DFT results

Crystal & Symmetry & Case & Functional & Remark & Result & observed \\
\hline
LiNbFeSn & F$\bar{4}$3m & Os substitutional on Fe, 1 in every 8 substituted & DFT-HSE06 & - & calculated width of the largest electronic gap close to E$_{F}$ 1.137 eV; calculated E$_{gap}$ (HOMO-LUMO) 1.137 eV & - \\
K3NaP2O6F2 & P-3m1 & neutral P interstitial, 42-atom cell & DSH & doubtful & calculated width of the largest electronic gap close to E$_{F}$ 4.681 eV & - \\
LiZn2AlO4 & I-42m & - & r²SCANh & - & calculated width of the largest electronic gap close to E$_{F}$ 4.019 eV; calculated E$_{gap}$ (HOMO-LUMO) 4.019 eV & - \\
ilmenite-type zinc metasilicate & - & - & DFT-HSE06 & - & calculated width of the largest electronic gap close to E$_{F}$ 5.955 eV; calculated E$_{gap}$ (HOMO-LUMO) 5.955 eV & - \\
wurtzite-derived Zn$_{2}$PN$_{3}$ & - & Sn substitutional on Zn, 1 in every 12 substituted & DFT-PBEsol & - & calculated width of the largest electronic gap close to E$_{F}$ 1.305 eV; calculated E$_{gap}$ (HOMO-LUMO) 1.305 eV & undoped Zn2PN3 (Cmc21): band gap 3.7 eV (powder, diffuse reflectance) \\
Zn$_{7}$S$_{2}$Te$_{5}$ & R3m & - & HISS & - & calculated width of the largest electronic gap close to E$_{F}$ 1.686 eV; calculated E$_{gap}$ (HOMO-LUMO) 1.686 eV; G$_{VRH}$ 28.38 GPa; Young's modulus E in the Hill approximation 73.07 GPa; c$_{11}$ 99.51 GPa; c$_{12}$ 37.61 GPa & - \\
RhAsP & P1 & - & DFT-HSE06 & - & calculated width of the largest electronic gap close to E$_{F}$ 0.860 eV; calculated E$_{gap}$ (HOMO-LUMO) 0.860 eV & - \\
fergusonite lutetium orthotantalate & C2/c & Pd substitutional on Lu, 1 in every 4 substituted & PBE0 & - & calculated width of the largest electronic gap close to E$_{F}$ 3.014 eV; calculated E$_{gap}$ (HOMO-LUMO) 3.014 eV; net μ$_{spin}$ per cell 1 μB; maximum site-projected spin moment 0.629 μB & - \\
MgCd$_{3}$Zn$_{2}$O$_{6}$ & R3 & - & DFT-HSE06 & - & calculated width of the largest electronic gap close to E$_{F}$ 1.800 eV; calculated E$_{gap}$ (HOMO-LUMO) 1.800 eV & - \\
CdAl$_{2}$S$_{3}$Se & P1 & - & DFT-HSE06 & - & calculated width of the largest electronic gap close to E$_{F}$ 3.584 eV; calculated E$_{gap}$ (HOMO-LUMO) 3.584 eV & - \\
Y$_{3}$CuSnS$_{7}$ & P6$_{3}$ & Se substitutional on S (site 1 of 3), 1 in every 14 substituted & MS-PBEl & - & calculated width of the largest electronic gap close to E$_{F}$ 1.816 eV; calculated E$_{gap}$ (HOMO-LUMO) 1.816 eV & - \\
Pb$_{6}$SSe$_{3}$Te$_{2}$ & P4mm & neutral antisite Se on the Te sublattice (site 1 of 2), simulation box of 24 atoms & DFT-HSE06 & - & calculated width of the largest electronic gap close to E$_{F}$ 0.800 eV; calculated E$_{gap}$ (HOMO-LUMO) 0.800 eV & - \\
Mg$_{4}$SnSiO$_{8}$ & P3m1 & - & evGW@r²SCAN & - & calculated width of the largest electronic gap close to E$_{F}$ 6.458 eV; calculated E$_{gap}$ (HOMO-LUMO) 6.458 eV & - \\
Ga$_{2}$Al$_{2}$P$_{3}$Sb & Pm & Hg substitutional on Ga (next to 3 P and 1 Sb), 1 in every 8 substituted & DFT (LDA) & - & calculated width of the largest electronic gap close to E$_{F}$ 0.401 eV; calculated E$_{gap}$ (HOMO-LUMO) 0.000 eV & - \\
chalcopyrite cadmium silicon diarsenide & - & - & DFT-HSE06 & - & calculated width of the largest electronic gap close to E$_{F}$ 1.429 eV; calculated E$_{gap}$ (HOMO-LUMO) 1.429 eV & band gap 1.55 eV (chalcopyrite, at Γ) \\
In2AlAs3 & P63mc & neutral In interstitial, 36-atom cell & DFT-HSE06 & - & calculated width of the largest electronic gap close to E$_{F}$ 0.630 eV; calculated E$_{gap}$ (HOMO-LUMO) 0.000 eV & - \\